Experimentally, In0.5Ga0.5N (alloy, wurtzite, P63mc) has a band gap of 1.75 eV (film, 295 K, optical absorption). Calculations on InGaN2 (#156) with WC yield a computed smallest direct gap of 0.309 eV.

With DFT (PBEsol), we obtain for NbTiMo2 (#225) a volume of 15.8 Å³/atom.

Calculations on HfTa3 (#65) (-3% axial strain in the [001] direction) with DFT (PBEsol) yield a lattice constant a of 3.363 Å, a lattice constant b of 4.747 Å, a lattice constant c of 9.181 Å, a density of 16.35 g/cm³, a mean distance to the nearest neighbour of 2.805 Å and a shortest distance from Ta to its first shell of neighbours of 2.770 Å.

Calculations on Hf3V2Ga3 (#193) with DFT (PBE) yield a lattice constant a of 7.781 Å and a lattice constant c of 5.254 Å.

When unstrained MgTe (β, wurtzite, P63mc) is measured, the band gap is 3.49 eV (direct). With GW (G0W0@PBE), we obtain for wurtzite magnesium telluride ((0001)-plane biaxial strain: +2.4%) a computed smallest direct gap of 3.392 eV.

With DFT (PBEsol), we obtain for KO3Br (#160) ([0001]–[11-20] shear strain: +1.5%) (remark: without LO-TO splitting) a top optical phonon of 770 cm-1.

Calculations on Cd6Sb3As (#166) with HSEsol yield a computed band gap of 0.00 eV.

With DFT (PBEsol), we obtain for Sr2HfTiO6 (#25) (+2% axial strain in the [010] direction) a mean electron mass of 1.51 m_e.

With DFT (r2SCAN), we obtain for KScTi2O6 (#38) (remark: doubtful) a mean electron mass of 2.12 m_e.

With CHGNet 0.3.0 (machine-learned potential), we obtain for SrInMnO4 (I4mm) (remark: not the ground state) a volume of 13.0 Å³/atom.

With PBE+D3(BJ), we obtain for Sb2Se2Te (#160) ((0001)-plane biaxial strain: +1%) an energy relative to the unstrained cell of 1.413 meV/atom and a mean in-plane stress, positive in tension of 0.823 GPa.

In experiments on SrH2 (Pnma), the formation enthalpy is -42.3 kcal/mol (distorted PbCl2 type). With PW91, we obtain for cotunnite-type SrH2 (Pnma) an energy of formation of -0.70 eV/atom.

With DFT (PBEsol), we obtain for HgCdSeTe (Amm2) (on the lattice of HgZnSeTe) a density of states within about 0.2 eV of the Fermi level of 0.247 states/eV per atom and a mean Fermi velocity of 6.807 10⁵ m/s.

Experiment gives NbNi3 (I4/mmm) at ambient pressure a volume of 12.14 Å³/atom (diffraction). Calculations on NbNi3 (I4/mmm) (at 6 GPa) with PET-OMat-S (machine-learned potential) yield a volume of 12.1 Å³/atom.

Calculations on a sheet of CrNbTe4 (+4% biaxial strain in its plane) with MACE-MPA-0 (machine-learned potential) yield an energy relative to the unstrained cell of 15.96 meV/atom and a mean in-plane stress, positive in tension of 1.433 N/m.

With DFT (PBE), we obtain for VSbO5 (#38) ([001]–[010] shear strain: +4.5%) a computed band gap of 0.62 eV.

With DFT (PBEsol), we obtain for Rb4HgP2 (R-3m) (on the lattice of K4HgP2) (remark: doubtful) a static permittivity of 7.6.

Measurements on unstrained WMoC2 (hexagonal, P-6m2) find a band gap of 0 eV (a metal, no gap). With DFT (PBEsol), we obtain for WMoC2 (#25) (+1.6% axial strain in the [010] direction) a computed band gap of 0.00 eV.

Calculations on Hg3ZnS2Se2 (#139) with DFT (PBE) yield a density of states within about 0.2 eV of the Fermi level of 0.364 states/eV per atom.

With PW91, we obtain for Cd4SiS6 (#9) (remark: doubtful: it includes the strain energy of another functional's geometry) an energy of formation of -0.64 eV/atom.

With HSE06@PBE, we obtain for HfZrBr4Cl4 (P2) (-1.5% uniaxial strain along [100]) a computed band gap of 4.36 eV.

Calculations on In6PAs2Sb3 (#156) with DFT (PBE) yield a volume of 32.4 Å³/atom.

Calculations on a nanosheet of hafnium tritelluride (HfTe3) with WC (remark: doubtful: the k-mesh, or the interpolation on it, may be too coarse) yield a lowest optical phonon at the zone centre (negative if imaginary) of -82.12 cm⁻¹.

With DFT (PBEsol), we obtain for Pb2ZrGeN4 (Cm) (-1% biaxial strain in the (100) plane) a lattice constant a of 9.687 Å, a lattice constant b of 5.870 Å, a lattice constant c of 5.354 Å, a density of 8.205 g/cm³, a mean distance to the nearest neighbour of 2.003 Å and a shortest distance from N to its first shell of neighbours of 1.834 Å.

Calculations on Ge2SiN4 (#9) ([100]–[010] shear strain: +3.6%) with DFT (PBE) (remark: doubtful) yield a hole mass (harmonic mean over directions) of 1.399 m_e.

With r²SCAN+rVV10, we obtain for a nanosheet of PtSe (keeping the PtTe lattice) a density of states within about 0.2 eV of the Fermi level of 0.674 states/eV per atom.

Calculations on Ga4Al2P5As (#8) ((001)-plane biaxial strain: -1%) with RPBE yield a volume of 21.8 Å³/atom.

Calculations on Sn2SSe3 (#156) with DFT (LDA) yield a volume of 23.7 Å³/atom.

Calculations on FePt2Pd (#123) with DFT (LDA) (remark: not the ground state; doubtful: it includes the strain energy of another functional's geometry) yield an energy of formation of -0.12 eV/atom.

With DFT (r2SCAN), we obtain for rutile iridium oxide (-1% axial strain in the [110] direction) a mean transverse strain of 0.170 %.

Calculations on YSc2InN4 (#119) with DFT (PBEsol) yield a mean electron mass of 0.28 m_e.

Calculations on MnFeCoNi5 (#25) with DFT (PBEsol) yield a lattice constant a of 3.478 Å, a lattice constant b of 3.530 Å, a lattice constant c of 6.970 Å, a density of 8.987 g/cm³, a mean distance to the nearest neighbour of 2.449 Å and a shortest distance from Mn to its first shell of neighbours of 2.478 Å.